DFT results

PBEsol run on H2MgO2 (space group Cm) finished: direction-averaged optical dielectric constant = 2.742, n_avg (long-wavelength limit, mean over directions) = 1.656; vs measured: H2MgO2 (brucite): refractive index 1.57 (at 589 nm, single listed value for anisotropic crystal); H2MgO2 (brucite, P-3m1): electronic permittivity 2.5 (single crystal, along c, square of measured refractive index)
DSH run on Al2NaLiS4 (space group I-4), with the lattice vectors of LiAgAl2S4 finished: calculated electronic band gap = 5.78 eV
HSE06 run on V2NiSi2 (space group Immm) (remark: without LO-TO splitting) finished: top zone-centre optical mode = 557 1/cm
AFQMC run on ordered Sr0.5Ca0.5Br2 (space group P2/m) finished: cohesive energy per atom = 3.909 eV atom⁻¹
vdW-DF2 run on Al2GaBN4 (space group I-42m) finished: lowest zone-center optical phonon frequency (negative if imaginary) = 262.8 1/cm
OFR2 run on AlZnAsTe (space group R3m) finished: harmonic mean of the directional hole effective masses = 0.241 m_e
r²SCAN run on L12 Ni3Fe (space group Pm-3m), +1.2% biaxial strain in the (001) plane finished: volume = 11.0 Å³/atom; vs measured: unstrained Ni3Fe (Pm-3m): volume 11.14 Å³/atom (diffraction)
r²SCANh run on C3Ge2Si (space group Imm2) finished: calculated electronic band gap = 1.20 eV
HSE06 run on CuAlBaAs2 (space group I-4m2) (remark: without LO-TO splitting) finished: top zone-centre optical mode = 347 1/cm
HISS run on ScBr2I (space group C2/m), with the lattice vectors of TlBr2I finished: calculated direct band gap = 0.869 eV
r²SCAN run on BeHg3Se2Te2 (space group R3m) finished: theoretical density = 7.239 g/cc, mean NN distance = 2.589 Å, a-axis length = 4.333 Å, unit cell dimension c = 43.33 Å, avg. NN distance at the Be site (4 neighbors) = 2.522 Å
PBEsol run on Cs2TeN2 (space group R-3m) finished: harmonic mean of the directional hole effective masses = 1.354 m_e, isotropic shear modulus μ (Hill approximation) = 6.70 GPa, E_Hill = 16.97 GPa, single-crystal elastic constant C11 = 19.24 GPa, single-crystal elastic constant C12 = 9.33 GPa
HISS run on Ta2SrBa3O9 (space group P-3m1), biaxially strained by +2.4% in the (10-10) plane (remark: without LO-TO splitting) finished: top zone-centre optical mode = 857 1/cm
PBEsol run on Sc2SrBaTe6 (space group Cm) (remark: doubtful) finished: direction-averaged optical dielectric constant = 10.26, n_avg (long-wavelength limit, mean over directions) = 3.203
PBEsol run on Tl2CaI4 (space group C2/m) (remark: without LO-TO splitting) finished: top zone-centre optical mode = 179 1/cm
PBEsol run on RuTa (space group Pnma) finished: intrinsic resistivity at 300 K = 48.4 micro-ohm cm
r²SCAN+SOC run on Ga3AlP2As2 (space group R3m) finished: calculated direct band gap = 1.495 eV
LDA run on ScGd3O (space group Pm-3m), biaxially strained by +2.4% in the (001) plane (remark: not the ground state) finished: net spin moment = 4.27 μB per atom
PET-OMat-S (machine-learned potential) run on TiSiC2 (space group P-4m2) finished: isotropic shear modulus μ (Hill approximation) = 48.83 GPa, E_Hill = 133.8 GPa, single-crystal elastic constant C11 = 327.8 GPa, single-crystal elastic constant C12 = 49.65 GPa, single-crystal elastic constant C13 = 128.1 GPa, single-crystal elastic constant C33 = 286.4 GPa
LAK run on Cu3Rh2 (space group R-3m), with the lattice vectors of Au2Cu3 finished: net spin moment = 0.48 μB per atom
r²SCAN+rVV10 run on ordered Ta1.5Nb0.5Mo (space group P4/mmm) finished: volume = 17.0 Å³/atom
HSE06 run on SnHfS4 (space group Pnc2) finished: calculated electronic band gap = 0.83 eV
PET-OMat-S (machine-learned potential) run on ordered Ge0.25Si0.75 (space group P2/m), biaxially strained by -1.5% in the (010) plane finished: strain energy = 5.365 meV per atom, mean in-plane stress σ∥ (positive = tensile) = -2.750 GPa
PET-MAD-S 1.6 (machine-learned potential) run on ordered MgAs0.5P3.5 (space group P1), biaxially strained by +1% in the (001) plane finished: volume = 20.5 Å³/atom